{"compound": "Ni4CoY2Si3", "space_group": "P-4m2, tetragonal", "system": "+2% strain applied along the [100] axis", "method": "DFT-r2SCAN", "volume [Å^3/atom]": 14.8}
{"compound": "ordered In0.5Sc0.5N", "space_group": "P3m1, trigonal", "method": "r2SCAN+rVV10", "ΔHf [eV per atom]": -1.07}
{"compound": "AgCrZr2", "space_group": "P4/mmm, tetragonal", "system": "ε_biax = -2% in the (001) plane", "method": "rSCAN", "density of states N(E) averaged over approximately EF ± 0.2 eV [states/eV per atom]": 0.944, "mean Fermi speed [10⁵ m/s]": 3.185}
{"compound": "C5FeO5", "space_group": "C2/c, monoclinic", "system": "pressure: 3 GPa", "method": "DFT (LDA)", "calculated electronic band gap [eV]": 3.42}
{"compound": "Y2LaCaTe4", "space_group": "Imma, orthorhombic", "system": "ordering with Imma symmetry, 46% of pairs unlike", "method": "DFT-r2SCAN", "ΔHf [eV per atom]": -1.70}
{"compound": "anti-CdI2-type Ti2O", "system": "[0001], [1-100] shear strain component = +2.25%", "method": "LDA (VWN)", "density of states N(E) averaged over approximately EF ± 0.2 eV [states/eV per atom]": 0.362, "mean Fermi speed [10⁵ m/s]": 3.800}
{"compound": "Fe4IrRhSi2", "space_group": "P-4m2", "method": "DFT-r2SCAN", "ΔHf [eV per atom]": -0.39}
{"compound": "CuPt6Cr", "space_group": "P4/mmm, tetragonal", "system": "ordering with P4/mmm symmetry, 33% of pairs unlike", "method": "BEEF-vdW", "magnetic moment per atom [μB/atom]": 0.25}
{"compound": "Ga8Mn3Hf", "space_group": "P3m1, trigonal", "method": "MACE-MPA-0 (machine-learned potential)", "remark": "without LO-TO splitting", "highest Γ-point phonon frequency [cm-1]": 305}
{"compound": "MgZn3Se3Te", "space_group": "Amm2", "method": "DFT-HSE06", "ΔHf [eV per atom]": -0.93}
{"compound": "MgSrO4", "space_group": "C2, monoclinic", "system": "ε_biax = +1% in the (100) plane", "method": "RS-DDH", "threshold energy for strong absorption (10 per micrometer) [eV]": 6.604, "reflectance at 589 nm [%]": 6.395, "refractive index at a wavelength of 589 nm": 1.677, "Im(ñ) at 589 nm": 0.000, "refractive index at a wavelength of 193 nm": 2.059, "Im(ñ) at 193 nm": 0.016}
{"compound": "LiCa2RuO6", "space_group": "I4/m", "system": "+0.8% uniaxial strain along [110]", "method": "DFT-r2SCAN", "c-axis lattice parameter [Å]": 7.869, "volumetric mass density [g/cm³]": 4.281, "avg. NN distance rNN [Å]": 1.991, "min. Ca–1NN distance [Å]": 2.397, "d_max from Ca to its first coordination shell [Å]": 2.649, "average lateral strain [%]": -0.220}
{"compound": "PtNi4In", "space_group": "P-6m2", "method": "MS-B86bl", "remark": "doubtful: it includes the strain energy of another functional's geometry", "ΔHf [eV per atom]": 0.06}
{"compound": "YbCsSe2", "space_group": "P63/mmc, hexagonal", "method": "DFT-PBEsol", "volume [Å^3/atom]": 30.2, "lab value": "volume = 30.84 Å³/atom (153 K, diffraction)"}
{"compound": "HgRhF6", "space_group": "R-3", "method": "DFT-PBEsol", "density of states N(E) averaged over approximately EF ± 0.2 eV [states/eV per atom]": 0.766, "spin polarisation in the vicinity of the Fermi level [%]": -94.78, "maximum site-projected spin moment [μ_B]": 0.570}
{"compound": "C6H6N2O2", "space_group": "Pna21, orthorhombic", "method": "r2SCAN+D3(BJ)", "lowest zone-center optical phonon frequency (negative if imaginary) [cm-1]": 35.08}
{"compound": "IrTiGe", "space_group": "P-62m, hexagonal", "method": "DFT-HSE06", "compression modulus [GPa]": 223}
{"compound": "Al6GaP7", "space_group": "R3m, rhombohedral", "method": "MACE-MPA-0 (machine-learned potential)", "ΔHf [eV per atom]": -0.60}
{"compound": "Mn2WVTa4", "space_group": "P4/mmm, tetragonal", "system": "ε_biax = +2% in the (001) plane", "method": "GAM", "volume [Å^3/atom]": 15.8}
{"compound": "TiZr2Si2", "space_group": "P4/mbm, tetragonal", "method": "DFT-PBEsol", "volume [Å^3/atom]": 17.2}
{"compound": "Ru6Mo", "space_group": "C2/m, monoclinic", "system": "ε_biax = -1.6% in the (001) plane", "method": "DFT-r2SCAN", "density of states N(E) averaged over approximately EF ± 0.2 eV [states/eV per atom]": 0.998, "strain energy [meV/atom]": 12.56, "⟨σ∥⟩ (tension positive) [GPa]": -9.217}
{"compound": "Zr6LuSc", "space_group": "P-6m2, hexagonal", "method": "DFT-r2SCAN", "ΔHf [eV per atom]": -0.01}
{"compound": "MnSrCl4", "space_group": "P2/m, monoclinic", "system": "↑↑↓", "method": "WC", "magnetic moment per atom [μB/atom]": 0.28}
{"compound": "V3TaHf2C4", "space_group": "P-3m1, trigonal", "method": "mBEEF", "ΔHf [eV per atom]": -0.47}
{"compound": "Ga2Lu", "space_group": "P6/mmm, hexagonal", "method": "PET-MAD-S 1.6 (machine-learned potential)", "remark": "doubtful: it relaxed to a cell whose proportions differ from the given one's by over 8%", "G_VRH [GPa]": 45.01, "Young's modulus (Voigt–Reuss–Hill average) [GPa]": 114.3, "C11 [GPa]": 172.2, "C12 [GPa]": 69.42, "C13 [GPa]": 62.35, "C33 [GPa]": 79.41}
{"compound": "HfZr4SiN2", "space_group": "P-6m2, hexagonal", "method": "MACE-MPA-0 (machine-learned potential)", "volume [Å^3/atom]": 16.8}
{"compound": "BiSb3P4Se4", "space_group": "P1, triclinic", "method": "rVV10", "remark": "without LO-TO splitting", "highest Γ-point phonon frequency [cm-1]": 374}
{"compound": "ZrSrO3", "space_group": "R3c, rhombohedral", "method": "DFT-PBEsol", "volume [Å^3/atom]": 13.8, "lab value": "ZrSrO3 (Pnma): volume = 13.79 Å³/atom (diffraction)"}
{"compound": "CaCu2GeS2Se2", "space_group": "C2, monoclinic", "method": "DFT-r2SCAN", "electron effective mass [mₑ]": 0.22}
{"compound": "TiWIr6", "space_group": "P-6m2", "method": "WC", "density of states N(E) averaged over approximately EF ± 0.2 eV [states/eV per atom]": 0.398}
{"compound": "ZrFe2PbO6", "space_group": "R32, rhombohedral", "method": "DFT-HSE06", "magnetic moment per atom [μB/atom]": 1.00}
{"compound": "rhombohedral FeBiO3", "system": "[1-100], [11-20] shear strain component = +3.6%", "method": "DFT-PBEsol", "electron effective mass [mₑ]": 3.89}